First-principles data

We ran PBE+D3 on rock-salt AgF (Fm-3m) (remark: without LO-TO splitting) and found that its highest phonon wavenumber at q = 0 (without LO–TO splitting) is 181 1/cm. In the lab, AgF (Fm-3m) shows a zone-centre TO phonon of 5.1 THz (NaCl structure).

We ran r²SCAN+D3 on LiYF4 (I41/a) (remark: without LO-TO splitting) and found that its highest phonon wavenumber at q = 0 (without LO–TO splitting) is 486 1/cm. Measurements on LiYF4 (I41/a) find a highest zone-centre phonon of 447 cm⁻¹ (Raman).

We ran LDA on PtSe2 (P-3m1) (remark: without LO-TO splitting) and found that its highest phonon wavenumber at q = 0 (without LO–TO splitting) is 220 1/cm.

We ran r²SCAN+rVV10 on cubic KTaO3 (remark: without LO-TO splitting) and found that its highest phonon wavenumber at q = 0 (without LO–TO splitting) is 541 1/cm. Experimentally, it has a highest zone-centre phonon of 838 cm⁻¹ (cubic perovskite, 232 K, infrared reflectance).

We ran vdW-DF-cx on rutile ZnF2 (P42/mnm) (remark: without LO-TO splitting) and found that its highest phonon wavenumber at q = 0 (without LO–TO splitting) is 502 1/cm. Experiment gives ZnF2 (P42/mnm) a highest zone-centre phonon of 522 cm⁻¹ (rutile, single crystal, B2g, Raman).

When osbornite (TiN) is calculated with r²SCAN0 (remark: without LO-TO splitting), the highest phonon wavenumber at q = 0 (without LO–TO splitting) is 554 1/cm.

When chalcopyrite CuFeS2 is calculated with vdW-DF2 (remark: without LO-TO splitting), the highest phonon wavenumber at q = 0 (without LO–TO splitting) is 323 1/cm.

When rock-salt LiCl is calculated with LAK (remark: without LO-TO splitting), the highest phonon wavenumber at q = 0 (without LO–TO splitting) is 183 1/cm. Experiment gives LiCl (Fm-3m) a highest zone-centre phonon of 201 cm⁻¹ (film, far-infrared transmission).

We ran SCAN on rhombohedral Cs4PbBr6 (remark: without LO-TO splitting) and found that its highest phonon wavenumber at q = 0 (without LO–TO splitting) is 123 1/cm. Experimentally, Cs4PbBr6 (R-3c) has a highest zone-centre phonon of 126 cm⁻¹ (film, Raman spectroscopy).

We ran PBE on TlCl (Pm-3m) (remark: too near zero to be told from an imaginary frequency; without LO-TO splitting) and found that its highest phonon wavenumber at q = 0 (without LO–TO splitting) is 18 1/cm. As measured, TlCl (Pm-3m) has a zone-centre TO phonon of 63.7 cm⁻¹ (single crystal, 298 K).

When KNb3O8 (Cmcm) is calculated with BLYP (remark: without LO-TO splitting), the highest phonon wavenumber at q = 0 (without LO–TO splitting) is 942 1/cm.

When rock-salt NaF (Fm-3m) is calculated with HSE06+D3 (remark: without LO-TO splitting), the highest phonon wavenumber at q = 0 (without LO–TO splitting) is 274 1/cm. Measurements on it find a highest zone-centre phonon of 250.5 cm⁻¹.

We ran r²SCAN+rVV10 on β-K2CrO4 (remark: without LO-TO splitting) and found that its highest phonon wavenumber at q = 0 (without LO–TO splitting) is 983 1/cm.

We ran r²SCANh on fluorite CaF2 (remark: without LO-TO splitting) and found that its highest phonon wavenumber at q = 0 (without LO–TO splitting) is 330 1/cm. Experiment gives it a highest zone-centre phonon of 323 cm⁻¹ (fluorite, single crystal, 300 K, Raman spectroscopy).

When tetragonal Na3SbS4 (P-421c) is calculated with PBE (remark: without LO-TO splitting), the highest phonon wavenumber at q = 0 (without LO–TO splitting) is 373 1/cm.

When α-Ti3AlC2 is calculated with PET-MAD, harmonic, on a structure that the potential relaxed and DFT didn't (remark: without LO-TO splitting), the highest phonon wavenumber at q = 0 (without LO–TO splitting) is 656 1/cm. When Ti3AlC2 (P63/mmc) is measured, the highest zone-centre phonon is 663 cm⁻¹ (by Raman scattering).